rocksalt YN (space group Fm3̄m) / GW (G₀W₀@HSE06) / calculated smallest direct gap: 1.629 eV; vs observed: smallest direct gap 1.45 eV (powder, optical absorption edge)
Al1 B1 Ga1 In1 P4 (space group Pm), ε_[001] = -1.2%, uniaxial / RS-DDH / calculated smallest direct gap: 1.156 eV
wolframite InTaO4 (space group P2/c), -0.5% biaxial strain in the (001) plane / HSE06 / calculated smallest direct gap: 5.547 eV / energy relative to the unstrained cell: 0.585 meV/atom / mean in-plane stress, positive in tension: -1.566 GPa
ordered Zn₀.₄Hg₀.₆Te (space group I4̄m2) / HLE16 / calculated smallest direct gap: 0.527 eV
Al1 As1 In1 Sb1 (space group Pmm2), ε_[010] = -1.2%, uniaxial / HISS+SOC / calculated smallest direct gap: 1.135 eV / energy relative to the unstrained cell: 1.171 meV/atom / uniaxial stress, positive in tension: -1.119 GPa
In2AlAs2Sb (space group I-4m2) / HSE06 / calculated smallest direct gap: 0.755 eV
HgZn3Se3Te (space group R3m) / HSE12 / calculated smallest direct gap: 1.358 eV
CaGeO3 perovskite (space group Pnma), +1% uniaxial strain along [001] / r2SCAN+D3(BJ) / calculated smallest direct gap: 2.975 eV
HgGaBr (mercury gallium bromide) (space group P3m1) / HSE06 / calculated smallest direct gap: 2.023 eV
alpha-quartz GeO2 (space group P3121), +1.6% uniaxial strain along [1-100] / HSE12s / calculated smallest direct gap: 5.929 eV; vs observed: unstrained GeO2 (hexagonal, quartz type, P3121): band gap 6.6 eV
wurtzite ZnO (space group P63mc), +1.2% biaxial strain in the (10-10) plane / HSE06 / calculated smallest direct gap: 2.436 eV / energy relative to the unstrained cell: 2.191 meV/atom / mean in-plane stress, positive in tension: 2.440 GPa; vs observed: unstrained ZnO (wurtzite, P63mc): band gap 3.37 eV (bulk)
K₂Li₂TiS₄ (potassium lithium titanium sulfide) (space group C222) / r2SCAN+D3(BJ)+SOC / calculated smallest direct gap: 2.538 eV